Calculated properties

Within PBEsol, InCaSr2O [P4/mmm, No. 123] is found to have an incompressibility of 45 GPa.
InCuSTe [I212121, No. 24] was studied in revM11, where its calculated energy gap equals 5.1 eV.
Cu3WNbTa [Pm, No. 6] was studied in r2SCAN, where its resistivity ρ at 300 K equals 25 micro-ohm cm.
Bi2TeO6 [Ccce, No. 68] was studied in r2SCAN, where its softest optical mode frequency at q = 0 (negative if unstable) equals -56.95 cm⁻¹, its average high-frequency dielectric constant equals 5.459 and its polarization-averaged long-wavelength refractive index equals 2.337.
Within PBEsol, Al2NiPtTi2 [P-6m2, No. 187] is found to have a softest optical mode frequency at q = 0 (negative if unstable) of 54.21 cm⁻¹.
Pd2SeS3 [P-3m1] was studied in r2SCAN+D3(BJ), where its calculated density equals 5.974 g/cm3, its average nearest-neighbor distance equals 2.410 Å, its cell parameter a equals 7.204 Å, its lattice constant c equals 4.799 Å, its average distance d_avg from Se to the 3 nearest atoms equals 2.522 Å and its average distance d_avg from S to the 3 nearest atoms equals 2.395 Å.
Within PBEsol, Al2GaIn2N5 [I-4m2, No. 119] (remark: doubtful) is found to have a low-frequency dielectric constant of 11.
Within HSEsol, Al5As4Sb [R3m, No. 160] is found to have a calculated min. direct gap of 1.473 eV.
Nb4Al [C2/m, No. 12] was studied in HSEsol, where its average volume per atom equals 17 Å³ per atom.
VNbCN [P-6m2, No. 187] was studied in r2SCAN, where its average volume per atom equals 10 Å³ per atom.
Within r2SCAN, PbHf2C MAX phase is found to have an average volume per atom of 18 Å³ per atom.
Within MACE-MPA-0 (machine-learned potential), Ga2PdLaSi [I4mm, No. 107] is found to have an average volume per atom of 20 Å³ per atom.
Zn2MgS2Te [Imm2, No. 44] was studied in PBEsol, where its average volume per atom equals 23 Å³ per atom.
Ti4SiCN2 [Pmm2, No. 25] was studied in rMS-RPBEl, where its average volume per atom equals 13 Å³ per atom.
Within r2SCAN, InSnNi [Imma, No. 74] is found to have a calculated density of 8.169 g/cm3, an average nearest-neighbor distance of 2.682 Å, a cell parameter a of 6.147 Å, a lattice parameter b of 6.229 Å, a lattice constant c of 6.205 Å and a mean Sn-site bond distance (CN = 10) of 2.931 Å.
Rb3Al2GaBi3H3 [R3] was studied in PBEsol, where its ΔH_f equals -0.3 eV/atom.
Within PBEsol, ZrNa2O3 [Cmmm, No. 65] (remark: doubtful) is found to have a hole effective mass m_h* harmonically averaged over directions of 1.303 m_0.
Measurements on unstrained RuLaBa2O6 (P-1) find an ordered moment of 1.96 μB (powder, for Ru, neutron diffraction). RuLaBa2O6 [P-1, No. 2] (+0.5% biaxial strain parallel to (100)) was studied in PBEsol (remark: not the ground state), where its maximum local spin moment equals 1.668 μB, its ΔE vs. the undeformed cell equals 0.391 meV/atom and its average of the two in-plane principal stresses (tension taken as positive) equals 0.821 GPa.
Within HSE06, Y2O2Te [I4/mmm] (-0.8% biaxial strain in the (110) plane) is found to have a calculated energy gap of 1.7 eV.
BaMgCu [P-6m2] was studied in PBEsol, where its single-crystal elastic constant C13 equals 20.28 GPa, its single-crystal elastic constant C33 equals 28.27 GPa, its single-crystal elastic constant C44 equals 11.96 GPa, its directionally averaged bare plasma frequency equals 4.215 eV, its Drude plasma frequency for light polarized in the basal plane equals 4.562 eV and its ħω_p,c equals 3.418 eV.
AlGa2As3 [P3m1, No. 156] was studied in r2SCAN0, where its calculated min. direct gap equals 2.549 eV.
In the lab, CoB (Pnma) shows a band gap of 0 eV (a metal, no gap). CoB [Cmcm, No. 63] was studied in HISS, where its calculated energy gap equals 0.0 eV.
Measurements on unstrained ZnMoO4 (P-1) find a volume of 14.27 Å³/atom (diffraction). Within LDA, ZnMoO4 [P2/c] (+3% uniaxial strain along [001]) is found to have an average volume per atom of 11 Å³ per atom.
SnCa4Te5 [I4/mmm, No. 139] was studied in HSE06, where its average electron effective mass equals 0.14 m_0.